Computed values

tetragonal Co1 Nd1 Si3 (space group #107) was studied in HSE06, where its mean atomic volume equals 15.9 Å³/atom.
AgGaSe2 (space group R-3m) was studied in HSE06, where its mean atomic volume equals 24.1 Å³/atom. Experiment gives AgGaSe2 (I-42d) a volume of 24.42 Å³/atom (diffraction).
orthorhombic Al6 As1 P5 (space group #21) (+1.6% strain applied along the [010] axis) was studied in PBEsol, where its elastic strain energy equals 1.352 meV atom⁻¹ and its tension-positive uniaxial stress equals 1.339 GPa.
cubic Cu1 Rh2 Ta1 (space group #225) was studied in r2SCAN-L, where its ΔEf equals -0.44 eV per atom.
Within PET-OMat-S (machine-learned potential), orthorhombic nickel diselenide (remark: without LO-TO splitting) is found to have an ω_max(Γ) of 205 cm^-1.
monoclinic Hf1 S4 V1 (space group #10) was studied in rVV10, where its magnetic moment per atom equals 0.17 μB/atom.
Within PBEsol, TaWGe2Si2 (space group C2/m) (remark: without LO-TO splitting) is found to have an ω_max(Γ) of 355 cm^-1.
cubic Mn1 O1 Zr3 (space group #221) was studied in PBEsol, where its density of electronic states g(E) within roughly 0.2 eV on either side of the Fermi level equals 0.854 states/eV per atom, its spin polarization P close to the Fermi level equals -18.17 % and its largest on-site spin moment equals 3.394 μ_B.
Within HSE06, monoclinic ordered Hg₀.₂₅Zn₀.₇₅S₀.₅Se₀.₅ (space group #6) (+3% strain applied along the [100] axis) is found to have a calculated Eg of 1.68 eV.
Within PBEsol, trigonal Cu3 Ni2 Ru1 (space group #156) is found to have a magnetic moment per atom of 0.17 μB/atom.
rhombohedral C5 Mo1 Si3 W1 (space group #160) was studied in LDA (remark: doubtful: it includes the strain energy of another functional's geometry), where its ΔEf equals 0.22 eV per atom.
Within PBEsol, trigonal ordered In₀.₅Al₀.₅P (space group #156) (ε_biax = +3% in the (0001) plane) is found to have a mean atomic volume of 23.8 Å³/atom.